Calculated properties

According to rigid-ion Morse (force field), ZrSi2O6 (C222, No. 21) (+1.5% equibiaxial strain in (001)) has a cell volume per atom of 17.9 Å3/atom.

According to PET-OMat-S (machine-learned potential), PbZnS2 (P-4m2, No. 115) has a cell volume per atom of 27.3 Å3/atom.

At the SevenNet-l3i5 (machine-learned potential) level, In3GaO6 (R3, No. 146) shows a cell volume per atom of 12.4 Å3/atom.

At the DFT-r2SCAN level, A15 Ti3Au shows a cell volume per atom of 16.5 Å3/atom. Measurements on it find a volume of 16.54 Å³/atom (diffraction).

At the DFT-PBEsol level, BC8 germanium shows a cell volume per atom of 21.5 Å3/atom. Experimentally, Ge (Fd-3m) has a volume of 22.64 Å³/atom (298 K, diffraction).

According to rigid-ion Morse (force field), BaTiO3 (Pm) (+1% biaxial strain in the (001) plane) (remark: doubtful) has a cell volume per atom of 12.9 Å3/atom. Experiment gives unstrained BaTiO3 (R3m) a volume of 12.84 Å³/atom (diffraction).

According to DFT-PBEsol, cubic perovskite lead metastannate has a cell volume per atom of 13.5 Å3/atom. Experimentally, PbSnO3 (Fd-3m) has a volume of 15.39 Å³/atom (diffraction).

According to PBEsol+D3, B2NP (P-4m2, No. 115) has a cell volume per atom of 8.5 Å3/atom.

At the GFN1-xTB (tight binding) level, Ga3AlAsP2Sb (Amm2, No. 38) shows a cell volume per atom of 23.7 Å3/atom.

According to PET-OMAD-S (machine-learned potential), Zn6Se5Te (R3, No. 146) has a cell volume per atom of 23.3 Å3/atom.

According to DFT-r2SCAN, CoPt3Si4 (Pm, No. 6) (+0.5% equibiaxial strain in (001)) has a cell volume per atom of 14.2 Å3/atom.

According to DFT-PBEsol, WNb3 (P4/mmm, No. 123) has a cell volume per atom of 16.9 Å3/atom.